Simulation summary

We ran r2SCAN on MgHg$_2$Zn$_2$S$_5$ (Imm2, No. 44) and found that its volume is 22.5 Å³/atom. We ran rev-vdW-DF2 on Mo$_2$SeTe$_3$ (P3m1, No. 156) (-1.2% biaxial strain in the (0001) plane) and found that its volume is 23.6 Å³/atom. When ZrGeO$_4$ (Cmmm, No. 65) (+3% uniaxial strain along [100]) is calculated with rigid-ion Morse (force field), the volume is 11.2 Å³/atom. Measurements on unstrained ZrGeO4 (I41/a) find a volume of 10.41 Å³/atom (diffraction). When WNbCo$_6$ (P-6m2, No. 187) is calculated with PET-OMat-S (machine-learned potential), the volume is 11.8 Å³/atom. We ran PBE+D3(BJ) on MoSSe (P-6m2, No. 187) and found that its volume is 18.4 Å³/atom. We ran EAM (force field) on ZrNi (P4/mmm, No. 123) (at 7.5 GPa) and found that its volume is 14.9 Å³/atom. In experiments on ZrNi (Cmcm) at ambient pressure, the volume is 16.65 Å³/atom (diffraction). When HfZr$_2$NbO$_8$ (Cm, No. 8) is calculated with r2SCAN, the volume is 13.9 Å³/atom. When HfTiC$_2$ (Cm, No. 8) is calculated with r2SCAN, the volume is 11.4 Å³/atom. When B$_8$N$_7$P (Cm, No. 8) is calculated with PET-MAD-S 1.6 (machine-learned potential), the volume is 6.5 Å³/atom. When TiN (-1.5% biaxial strain in the (110) plane) is calculated with MACE-MPA-0 (machine-learned potential), the volume is 9.3 Å³/atom. In the lab, unstrained TiN (Fm-3m) shows a volume of 9.49 Å³/atom (diffraction). When ZnGeO$_2$ (P4mm, No. 99) is calculated with LDA, the volume is 13.9 Å³/atom. When Ba$_2$SeS (P4/mmm, No. 123) (+1.2% biaxial strain in the (001) plane) is calculated with PBEsol, the volume is 34.4 Å³/atom. When ThAu$_2$Al$_2$ (P4/nmm, No. 129) (+0.75% biaxial strain in the (110) plane) is calculated with PBEsol, the volume is 19.9 Å³/atom. When BaSrTi2O6 (Amm2) (-4.5% uniaxial strain along [001]) is calculated with PBEsol, the volume is 12.0 Å³/atom. When Sr3HfZrO7 (I4mm) is calculated with PBEsol, the volume is 14.6 Å³/atom. When CdAl$_2$CSi (P3m1, No. 156) (at 3 GPa) is calculated with LAK, the volume is 17.1 Å³/atom. We ran PET-OMat-S (machine-learned potential) on rutile TiO$_2$ (-1% uniaxial strain along [100]) and found that its volume is 10.7 Å³/atom. When unstrained TiO2 (P42/mnm) is measured, the volume is 10.39 Å³/atom (300 K, diffraction). We ran SevenNet-l3i5 (machine-learned potential) on In$_4$P$_3$N (P-43m, No. 215) and found that its volume is 23.1 Å³/atom. When Ga$_2$Al$_3$N$_4$As (R3m, No. 160) is calculated with PBE, the volume is 13.0 Å³/atom. We ran SevenNet-0+D3(BJ) (machine-learned potential) on cubic HfO2 (Fm-3m) and found that its volume is 10.7 Å³/atom. Measurements on HfO2 (Fm-3m) find a volume of 11.15 Å³/atom (diffraction). We ran PET-OMAD-S (machine-learned potential) on Sc$_2$Zn$_2$CP$_2$ (P-6m2, No. 187) and found that its volume is 16.5 Å³/atom. We ran PET-MAD-S 1.6 (machine-learned potential) on ZnSiCl$_6$ (P3, No. 143) and found that its volume is 22.1 Å³/atom. We ran PBE on LiFeAs (P4/nmm, No. 129) and found that its volume is 14.6 Å³/atom. Measurements on it find a volume of 14.94 Å³/atom (100 K, diffraction). When TaZrS4 (P2/m) is calculated with PBE+D3(BJ), the volume is 19.9 Å³/atom. We ran PET-OMAD-S (machine-learned potential) on cubic GeTe and found that its volume is 25.6 Å³/atom. As measured, it has a volume of 26.81 Å³/atom (diffraction). We ran BLYP on Sr2Ti2Sb2OF2 (I4/mmm) and found that its volume is 21.0 Å³/atom. When Au$_8$S (F-43m, No. 216) (at 6 GPa) is calculated with PBEsol, the volume is 18.2 Å³/atom. When Rb2SrSnIBr5 (Pmmm) (at 1 GPa) is calculated with LDA, the volume is 37.6 Å³/atom. We ran PET-OMAD-S (machine-learned potential) on AlN (F-43m) (+1.6% biaxial strain in the (110) plane) and found that its volume is 10.7 Å³/atom. Measurements on unstrained AlN (P63mc) find a volume of 10.43 Å³/atom (diffraction). When InGa3Se3S (P3m1) (at 6 GPa) is calculated with LDA, the volume is 21.2 Å³/atom. When AlB3N4 (Imm2) is calculated with GFN1-xTB (tight binding) (remark: doubtful: it relaxed to a cell whose proportions differ from the given one's by over 8%), the volume is 11.6 Å³/atom. We ran PBEsol on Rb$_2$CdSeSO$_6$ (R-3m, No. 166) (R-3m order with 100% unlike pairs) and found that its volume is 16.4 Å³/atom.